r2SCAN gives monoclinic Cu2Pd2Sn (C2/m) a density of states within about 0.4 eV of the Fermi energy of 0.354 states/eV per atom.
WC gives the neutral indium vacancy in cubic In6Zr (Fm-3m) (28 atoms per supercell) a density of states within about 0.4 eV of the Fermi energy of 0.503 states/eV per atom.
r2SCAN+SOC predicts that rhombohedral BaGe2Mg2Zn2 (R-3m) has a density of states within about 0.4 eV of the Fermi energy of 0.203 states/eV per atom.
HSE06 gives Co7PdNi2 (P3m1) a density of states within about 0.4 eV of the Fermi energy of 0.361 states/eV per atom, a spin polarization P close to the Fermi level of -37.02 % and a maximum atom-resolved spin moment of 2.242 μ_B.
mBEEF predicts that orthorhombic CaFeO3 (Pnma) has a density of states within about 0.4 eV of the Fermi energy of 0.189 states/eV per atom, a spin polarization P close to the Fermi level of -1.99 % and a maximum atom-resolved spin moment of 3.303 μ_B. Experimentally, CaFeO3 (Pnma) has an ordered moment of 3.5 μB (for Fe, the larger of two Fe moments, in a spiral model, at 15 K, by neutron diffraction, on a powder).
HSE06 predicts that a gold dopant on a platinum site (site 1 of 5) in orthorhombic Ag5Pt7 (Pmm2) (1-in-21 replacement) has a density of states within about 0.4 eV of the Fermi energy of 0.474 states/eV per atom.
HISS predicts that a ruthenium dopant on an iron site (site 1 of 2) in hexagonal AlFe6Ge (P-6m2) (1-in-18 replacement) has a density of states within about 0.4 eV of the Fermi energy of 0.285 states/eV per atom, a spin polarization P close to the Fermi level of -18.34 %, a net spin magnetic moment per cell of 49.08 μ_B and a maximum atom-resolved spin moment of 3.079 μ_B.
r2SCAN+SOC gives a boron dopant on a carbon site (next to 2 Nb and 4 Zr) in orthorhombic C4NbZr3 (Cmmm) (4.17% B doping) a density of states within about 0.4 eV of the Fermi energy of 0.211 states/eV per atom.
HSE06 gives Ta2MoAlN2 (P21/m) a density of states within about 0.4 eV of the Fermi energy of 0.287 states/eV per atom.
HSE06 predicts that a neutral Co vacancy (site 1 of 2) in MgCo6Zn6 (Immm) (26-atom cell) has a density of states within about 0.4 eV of the Fermi energy of 0.242 states/eV per atom, a spin polarization P close to the Fermi level of 15.13 %, a net spin magnetic moment per cell of 19.64 μ_B and a maximum atom-resolved spin moment of 2.062 μ_B.
SCAN+rVV10 gives neutral interstitial strontium in hexagonal AsRhSr (P63/mmc) (24 atoms per supercell) a density of states within about 0.4 eV of the Fermi energy of 0.614 states/eV per atom.
WC predicts that a sheet of Nb2Pt2SeS3Te4 has a density of states within about 0.4 eV of the Fermi energy of 0.508 states/eV per atom.
HISS predicts that monoclinic AlMo2W3 (Cm) has a density of states within about 0.4 eV of the Fermi energy of 0.368 states/eV per atom and a Mo5Al–W5Al mixing energy (C2/m endmembers as reference) of -22.22 meV atom⁻¹.
r2SCAN predicts that a gallium dopant on a zinc site (6-fold site) in rhombohedral Au6SnZn8 (R-3) (1-in-16 replacement) (remark: doubtful) has a density of states within about 0.4 eV of the Fermi energy of 0.228 states/eV per atom.
r2SCAN+rVV10 predicts that a molybdenum dopant on a niobium site in monoclinic Nb2PtTe6 (C2/m) (1-in-10 replacement) has a density of states within about 0.4 eV of the Fermi energy of 0.263 states/eV per atom.
optB88-vdW gives Co3CdN (Pm-3m) a density of states within about 0.4 eV of the Fermi energy of 1.032 states/eV per atom, a spin polarization P close to the Fermi level of -35.25 % and a maximum atom-resolved spin moment of 0.980 μ_B.
BLYP predicts that a neutral aluminum-on-manganese antisite in tetragonal Al8Mn4Sc (I4/mmm) (26 atoms per supercell) has a density of states within about 0.4 eV of the Fermi energy of 0.601 states/eV per atom.
r2SCAN+SOC predicts that Sc substituting for Y in YCuSi (P63/mmc) (1 in 8) has a density of states within about 0.4 eV of the Fermi energy of 0.411 states/eV per atom.
r2SCAN predicts that a gold dopant on a vanadium site in CsCl-type RuV (1-in-16 replacement) has a density of states within about 0.4 eV of the Fermi energy of 1.197 states/eV per atom.
PBEsol gives monoclinic CoLa2Pt6Rh3 (C2/m) (remark: not the ground state) a density of states within about 0.4 eV of the Fermi energy of 0.911 states/eV per atom, a spin polarization P close to the Fermi level of -15.00 %, a shear modulus (VRH average) of 82.47 GPa, an isotropic Young's modulus in the Voigt–Reuss–Hill (VRH) scheme of 216.4 GPa, a maximum atom-resolved spin moment of 1.260 μ_B and a LaRh2Pt3–LaCo2Pt3 mixing energy (Cmmm endmembers as reference) of 6.633 meV atom⁻¹.
HSE06 predicts that a neutral carbon interstitial in orthorhombic Ca3CuPt3 (Cmcm) (42 atoms per supercell) has a density of states within about 0.4 eV of the Fermi energy of 0.306 states/eV per atom.
HSE06 gives orthorhombic Al4C8SbTi11 (Aem2) (distant pair) a density of states within about 0.4 eV of the Fermi energy of 0.260 states/eV per atom.
PBEsol gives the neutral selenium vacancy in a sheet of La2SSeTe4 (32 atoms per supercell) a density of states within about 0.4 eV of the Fermi energy of 0.243 states/eV per atom.
HSE12s predicts that a neutral carbon interstitial in monoclinic Hf5N6Zr (Cm) (36 atoms per supercell) has a density of states within about 0.4 eV of the Fermi energy of 0.197 states/eV per atom.
r2SCAN predicts that a neutral hydrogen interstitial in tetragonal Cu3TaZn2 (P4/mmm) (24 atoms per supercell) has a density of states within about 0.4 eV of the Fermi energy of 0.344 states/eV per atom.
AM05 gives monoclinic As6La5Y (C2/m) a density of states within about 0.4 eV of the Fermi energy of 0.163 states/eV per atom.
PBEsol predicts that a neutral hydrogen interstitial in tetragonal CrNb2 (I4/mmm) (27 atoms per supercell) has a density of states within about 0.4 eV of the Fermi energy of 0.990 states/eV per atom.
r2SCAN-L gives tetragonal InSnZr2 (P4/mmm) a density of states within about 0.4 eV of the Fermi energy of 0.551 states/eV per atom.
r2SCAN predicts that a tantalum dopant on a molybdenum site in tetragonal MgMo2Si2 (P4/mbm) (1-in-12 replacement) has a density of states within about 0.4 eV of the Fermi energy of 0.206 states/eV per atom.
r2SCAN gives Pb substituting for Si (site 2 of 2) in CaZrMn4Si4 (P4/mmm) (1 in 16) a density of states within about 0.4 eV of the Fermi energy of 0.471 states/eV per atom, a net spin magnetic moment per cell of 36.91 μ_B and a maximum atom-resolved spin moment of 2.661 μ_B.
vdW-DF-cx gives Ta5Nb6Pd (Immm) a density of states within about 0.4 eV of the Fermi energy of 1.041 states/eV per atom.
r2SCAN predicts that Fe substituting for Pt in BaPtGe3 (I4mm) (1 in 5) has a density of states within about 0.4 eV of the Fermi energy of 0.372 states/eV per atom.